First-principles data

Calculations on ordered Hf0.5Zr0.5 (#187) (at 3 GPa) with GGA-PBE yield a volume of 22.3 Å³ per atom.
Calculations on CdZn5S3Se3 (Cm) (-1.5% biaxial strain in the (001) plane) with GGA-PBEsol yield a volume of 21.4 Å³ per atom.
Calculations on Co7Zn5C3 (#51) with GGA-PBE yield a volume of 10.5 Å³ per atom.
Calculations on NbP (#109) (-0.8% uniaxial strain along [110]) with r²SCAN yield a volume of 15.9 Å³ per atom.
Calculations on TaSi4C5 (#160) with GFN1-xTB (tight binding) yield a volume of 11.8 Å³ per atom.
With GGA-PBEsol, we obtain for Fe3NiP (#221) a volume of 13.5 Å³ per atom.
With rVV10, we obtain for ordered W0.75Mo0.25Te2 (#187) a volume of 26.6 Å³ per atom.
With SevenNet-0 (machine-learned potential), we obtain for Zr2TiN3 (#11) a volume of 11.5 Å³ per atom.
With revPBE+D3, we obtain for rutile GeO2 (-2% biaxial strain in the (001) plane) a volume of 9.7 Å³ per atom. Measurements on unstrained GeO2 (P42/mnm) find a volume of 9.20 Å³/atom (diffraction).
With PBE+D3(BJ), we obtain for PtTe (#194) a volume of 21.4 Å³ per atom. When it is measured, the volume is 19.93 Å³/atom (diffraction).
With GGA-PBEsol, we obtain for GaAlO3 (#155) a volume of 9.2 Å³ per atom.
With GGA-PBEsol, we obtain for PtCu4 (#166) (+0.5% biaxial strain in the (0001) plane) a volume of 12.4 Å³ per atom.
Calculations on ordered WSe1.75Te0.25 (#156) (-3% biaxial strain in the (0001) plane) with GFN1-xTB (tight binding) yield a volume of 17.9 Å³ per atom.
Calculations on ordered Sc0.75Ga0.25N (#65) with PET-OMat-S (machine-learned potential) yield a volume of 11.2 Å³ per atom.
Calculations on Zn3Bi2 (#224) with GGA-PBEsol yield a volume of 26.9 Å³ per atom.
With GGA-PBE, we obtain for ordered Zr0.5Ti0.5N (#123) (+1% uniaxial strain along [001]) a volume of 11.0 Å³ per atom.
With GGA-PBE, we obtain for CaCNi3 (Pm-3m) a volume of 12.4 Å³ per atom.
Calculations on Si5C3Ge2 (#160) (+0.5% biaxial strain in the (0001) plane) with GGA-PBEsol yield a volume of 13.6 Å³ per atom.
With GGA-PBEsol, we obtain for orthorhombic NaTaO3 (#62) (at 8 GPa) a volume of 11.1 Å³ per atom. Measurements on NaTaO3 (Pnma) at ambient pressure find a volume of 11.74 Å³/atom (diffraction).
With DFT-LDA, we obtain for AgCuAl6 (#123) (+1.6% biaxial strain in the (001) plane) a volume of 15.5 Å³ per atom.
With MACE-MPA-0 (machine-learned potential), we obtain for Sr2ZrRuO6 (I4/m) (+0.8% uniaxial strain along [001]) a volume of 13.5 Å³ per atom.
With r²SCAN+D3(BJ), we obtain for MgZnO2 (P-4m2) a volume of 11.7 Å³ per atom.
With GGA-PBEsol, we obtain for Ru3Ni (#187) (+1% biaxial strain in the (0001) plane) a volume of 12.9 Å³ per atom.
With DFT-LDA, we obtain for Pb3SnTi2O9 (#8) a volume of 12.4 Å³ per atom.